TaPt6Sn (space group P4/mmm, no. 123); rSCAN; electronic DOS in a window of about ±0.2 eV centered on the Fermi energy 0.486 states/eV per atom
LaGeNbO6 (space group P-31c, no. 163); HSE; c33 189.1 GPa; c44 56.71 GPa; isotropic Poisson ratio (VRH) 0.328; polycrystalline longitudinal elastic wave velocity vl 6.472 km/s; transverse sound velocity vt of the polycrystalline aggregate 3.272 km/s; Debye temperature (elastic) 462.6 K
BeO2 (space group Pa-3, no. 205); GGA-PBEsol; calculated bandgap energy 3.97 eV
ZrP2O6H2 (space group P-3m1, no. 164), +0.8% biaxial strain parallel to (0001); r2SCAN+D3(BJ); cell volume per atom 12.3 Å3/atom; vs observed: unstrained ZrP2O6H2 (P-3m1): volume = 12.89 Å³/atom (diffraction)
Y4Co2Sn5 (space group C2/m, no. 12); HSE; electronic DOS in a window of about ±0.4 eV centered on the Fermi energy 0.429 states/eV per atom
MgCd4Zn2Te7 (space group Imm2, no. 44), +2% strain along the [100] axis, no transverse cell relaxation; GGA-PBEsol; calculated bandgap energy 0.80 eV
YGeTaO6 (space group P4_2nm, no. 102); r²SCAN; volumetric mass density 6.849 g/cm3; mean distance to the closest neighbouring atom 1.953 Å; a-axis length 4.756 Å; c lattice constant 9.399 Å; average of the 6 shortest interatomic distances from the Y site 2.238 Å
Mg2ScNbO6 (space group Fm-3m, no. 225); SevenNet-l3i5 (machine-learned potential); min. optical phonon freq. at Γ (imag. as negative) -296.0 1/cm
MgSc2Rh (space group P4/mmm); vdW-DF3-opt2 (remark: doubtful); electronic DOS in a window of about ±0.2 eV centered on the Fermi energy 0.832 states/eV per atom; Fermi velocity averaged over the Fermi surface 2.740 10⁵ m/s
KHCl2 (space group P2_1/m, no. 11); HSE; calculated bandgap energy 6.74 eV
RbLiPtF6 (space group P-31c, no. 163); GGA-PBEsol; transverse sound velocity vt of the polycrystalline aggregate 1.597 km/s; Debye temperature (elastic) 208.7 K
IrPtRh4Ni2Al8 (space group Imm2, no. 44), uniaxial strain ∥ [001]: -3%; BEEF-vdW; electronic DOS in a window of about ±0.4 eV centered on the Fermi energy 0.436 states/eV per atom